Crystal & Symmetry & Case & Theory & Remark & Result & lab value \\
\hline
Mg2Co3Ga & R-3m, rhombohedral & - & r²SCAN & - & volume 13.9 Å³/atom & - \\
BaZrN2 & P4/nmm, tetragonal & - & optPBE-vdW & - & formation energy -1.49 eV/atom & - \\
Cu2CdPbSTe3 & Cm & - & GGA-PBEsol & - & bulk modulus 52 GPa & - \\
Sn4STe3 & R-3m, rhombohedral & [11-20] axis strained uniaxially by -1% & PET-OMAD-S (machine-learned potential) & without LO-TO splitting & highest zone-center phonon frequency 181 cm-1 & - \\
Y2Ir2In & Immm & - & LDA & - & volume 20.5 Å³/atom & - \\
BSH & P2_1/m, monoclinic & - & LDA & - & lowest optical phonon at the zone centre (negative if imaginary) 61.66 cm⁻¹ & - \\
MgCdZn2O4 & Cmmm & +2.25% shear strain between [010] and [001] & DD-RSH-CAM & doubtful: differences from other cells or methods may come from unequal k-meshes, smearings or other settings & calculated smallest direct gap 3.571 eV & - \\
ScPtPdIn & F-43m, cubic & - & LDA (VWN) & - & calculated band gap 0.00 eV & - \\
TaNi6Si4 & P-6m2, hexagonal & - & GGA-PBEsol & - & formation energy -0.60 eV/atom & - \\
PbSr3S4 & P4/mmm, tetragonal & - & r²SCAN & - & mean electron effective mass 0.23 m_e & - \\
Ga2At3 & I41/amd & +0.75% biaxial strain in the (110) plane & r²SCAN & without LO-TO splitting & highest zone-center phonon frequency 106 cm-1 & - \\
CaLa2SnO6 & R3, rhombohedral & - & HSE & - & calculated band gap 5.46 eV & - \\
MgPO3 & R-3 & - & r²SCAN & - & lowest optical phonon at the zone centre (negative if imaginary) -319.8 cm⁻¹; mean electronic relative permittivity 4.770; long-wavelength refractive index (mean over directions) 2.184; birefringence (extraordinary less ordinary index) -0.082 & - \\
B19 MoIr & Pmma & +2% biaxial strain in the (001) plane & HSE & - & volume 14.9 Å³/atom & unstrained MoIr (Pmma): volume = 14.64 Å³/atom (diffraction) \\
Ca3SnF2 & Cmcm & -0.8% biaxial strain in the (001) plane & r²SCAN & - & longest distance from F to its first shell of neighbours 2.294 Å; strain normal to the (001) plane 0.491 % & - \\
Zr2CAs & P6_3/mmc, hexagonal & - & HISS & - & density of states within about 0.2 eV of the Fermi level 0.366 states/eV per atom & - \\
Li6SbAs & P4/nmm, tetragonal & superlattice with a 2 + 2 repeat & GGA-PBEsol & - & bulk modulus 37 GPa & - \\
K2AlInTe4 & I-42m & - & HSE & - & volume 34.2 Å³/atom & - \\
Sr2ScNbO6 & Fm-3m, cubic & in the unit cell of Sr2AlNbO6 & r2SCAN+D3(BJ)-ATM & without LO-TO splitting & highest zone-center phonon frequency 1014 cm-1 & - \\
Sn3S2Se4 & P-3m1 & +4.5% biaxial strain in the (0001) plane, other dimensions held & r2SCAN+D3(BJ) & without LO-TO splitting & highest zone-center phonon frequency 294 cm-1 & - \\
CsNa2As & R3m, rhombohedral & - & LDA & - & density of states within about 0.2 eV of the Fermi level 0.298 states/eV per atom; mean Fermi velocity 1.284 10⁵ m/s & - \\
La2SeSHF & P-6m2, hexagonal & superlattice with a 2 + 2 repeat & GGA-PBEsol & - & volume 18.9 Å³/atom & - \\
CdZn3Se3Te & Cm, monoclinic & [001] axis strained uniaxially by -3% & Stillinger-Weber (force field) & - & energy relative to the unstrained cell 6.003 meV/atom; uniaxial stress, positive in tension -2.500 GPa & - \\
AgCuSn & P-6m2 & - & HSE & - & formation energy 0.11 eV/atom & - \\
Ba4Bi3SbO10 & P1 & - & r²SCAN & - & volume 18.7 Å³/atom & - \\
CdZn3Se2STe & Cm, monoclinic & - & LDA & - & calculated smallest direct gap 0.628 eV & - \\
SrCdSn2O6 & R3, rhombohedral & - & vdW-DF2 & - & formation energy -2.02 eV/atom & - \\
Ti3Cu4Ge2 & P-62m, hexagonal & - & GGA-PBEsol & doubtful & resistivity from phonons at 300 K (in the basal plane) 95.73 μΩ cm; resistivity from phonons at 300 K (along c) 90.09 μΩ cm; electron-phonon coupling constant λ 0.317; electrons' mean free path at 300 K 3.681 nm & - \\
MgSc2O4 & Cmce & - & HSE & - & formation energy -3.24 eV/atom & - \\
ZrPt8 & I4/mmm, tetragonal & - & LDA & - & density of states within about 0.2 eV of the Fermi level 0.937 states/eV per atom & - \\
NaCaLaH6 & P3, trigonal & - & GGA-PBEsol & - & bulk modulus 42 GPa & - \\
PbCdSn2Se4 & C2/m & +1.5% biaxial strain in the (010) plane & DSH+SOC & - & calculated band gap 0.41 eV & - \\